| Compound | Symmetry | Case | Method | Remark | V/N [Å^3/atom] | observed |
|---|---|---|---|---|---|---|
| tetragonal MgTaAg6 | P4/mmm, no. 123 | - | EAM (force field) | - | 17.8 | - |
| YScO3 | Pnma | +1% uniaxial strain along [100] | PBEsol | - | 12.1 | - |
| Al3GaO4 | C2 | +2% biaxial strain in the (001) plane | r2SCAN | - | 13.3 | - |
| orthorhombic LaMn2SiN | Cmcm, no. 63 | uniaxial strain ε = +1.5% along [100] | PBEsol | - | 14.4 | - |
| tetragonal mercury(I) iodide | I4/mmm, no. 139 | -3% (001) biaxial strain | HSE06+D3 | - | 35.2 | unstrained HgI (I4/mmm): volume 35.39 Å³/atom (diffraction) |
| tetragonal Sc2Ni9Ga | P4/mmm, no. 123 | +1.2% (001) biaxial strain | HSEsol | doubtful | 11.8 | - |
| tetragonal Ag3In2Sn2 | I4mm, no. 107 | +2% (001) biaxial strain | PBEsol | - | 21.6 | - |
| cubic zirconium dioxide | Fm-3m, no. 225 | - | PBEsol | - | 10.8 | volume 11.34 Å³/atom (diffraction) |